Computed values

trigonal NbSe₈TaW₂ in P3m1 by hybrid DFT (HSE06) → average DOS within approximately ±0.4 eV of the Fermi level 0.308 states/eV per atom
trigonal C₂HfNTi₂ in P3m1 by HSE03+SOC → average DOS within approximately ±0.2 eV of the Fermi level 0.170 states/eV per atom
tetragonal O₄SiZn₂ in I4̄2m by DFT-PBEsol → volume per atom 12.3 Å^3/atom; vs measured: O4SiZn2 (R-3): volume 12.42 Å³/atom (diffraction)
tetragonal Pb₂S₃SeSn₂ in P4mm, neutral Se-on-S antisite defect (site 1 of 3), 32-atom cell by DFT (r2SCAN) → mean outward relaxation of the nearest neighbours around the defect 0.053 Å, max. displacement of host atoms 0.112 Å
Nb14PtSn in Cmmm by DFT-PBEsol → E_form -0.12 eV per atom
wurtzite ZnS in P63mc, Re substituting for Zn, 1 in 24 by DFT (r2SCAN) → net μ_spin per cell 1 μ_B, highest spin moment of any atom 0.463 μ_B
rhombohedral LiNbO₃ in R3c, Te replacing Nb, 12.5% Te by DFT-PBEsol → calculated maximum gap around the Fermi energy 1.829 eV, calculated E_gap (HOMO-LUMO) 0.000 eV; vs measured: undoped LiNbO3 (R3c): band gap 4.0 eV (approximate value)
(100) tetragonal Hf₂InRh₂ surface in P4/mbm, 11.3 Å film by BLYP (remark: doubtful: it includes the strain energy of another functional's geometry) → surface energy σ 1.30 J m⁻²
La4CuZn in P4/mmm, neutral La-on-Cu antisite, 24-atom cell by r²SCAN+SOC → average DOS within approximately ±0.4 eV of the Fermi level 1.122 states/eV per atom
orthorhombic Ga₂Pd₃SnSr₃ in Amm2 by DFT (r2SCAN) → mean nearest-neighbour (NN) distance of tin for a coordination number of 6 2.900 Å
tetragonal Ir₂RuSi₂Ta in I4mm by DFT-PBEsol → S-wave velocity of the polycrystalline material 3.092 km s⁻¹, Θ_D (elastic) 430.6 K
Rb2MgZnF6 in P4/mmm, neutral Rb vacancy, 30-atom cell by DFT-PBEsol → calculated maximum gap around the Fermi energy 5.399 eV, calculated E_gap (HOMO-LUMO) 0.000 eV